Computed values

* SnGeO4 (space group No. 31), uniaxial strain ε = +4.5% along [100]: r²SCANh computed band gap 2.27 eV
* InCuI4 (space group No. 166), +3% biaxial strain in (0001), no Poisson relaxation: PBE+D3(BJ) computed band gap 0.00 eV
* dititanium nitride (space group No. 141), cell parameters taken from Mo2N: PBEsol computed band gap 0.00 eV
* C15 Al2Ca (space group No. 227), external pressure of 0.5 GPa: vdW-DF-cx computed band gap 0.00 eV
* YNaF2I2 (space group No. 160): PBE0 computed band gap 2.21 eV
* SnPbSe3, ultrathin sheet: r²SCAN+rVV10 computed band gap 0.00 eV
* Cu3TaSe4 (space group P-43m): PBE computed band gap 1.60 eV; vs experiment: band gap 2.35 eV
* Cd2Mg2SSeTe2 (space group No. 25), +1% biaxial strain in (001), no Poisson relaxation: PBE computed band gap 1.10 eV
* hexagonal-diamond germanium, lonsdaleite-type starting structure: WC computed band gap 0.00 eV
* niobium-three-tin (space group No. 221), external pressure of 6 GPa: rSCAN computed band gap 0.00 eV; vs experiment: Nb3Sn (phase not stated) at ambient pressure: band gap 0 eV (a metal, no gap)
* MoW3O12 (space group No. 75): RPBE computed band gap 0.47 eV
* ZrOS (space group P-4m2): GW (G0W0 from PBEsol) computed band gap 2.31 eV
* AlInO3 (space group No. 194), (0001) plane strained biaxially by +1.5%: GW (G0W0 from PBE) computed band gap 3.88 eV
* Ag3CsO2 (space group No. 164), (0001) plane strained biaxially by -1.6%: PBE computed band gap 1.31 eV
* HgMgSeTe (space group No. 160), uniaxially strained by -4.5% along [1-100], zero transverse strain: HSE06@PBE computed band gap 0.92 eV
* AlB3N4 (space group No. 160), external pressure of 1.5 GPa: PBE computed band gap 2.91 eV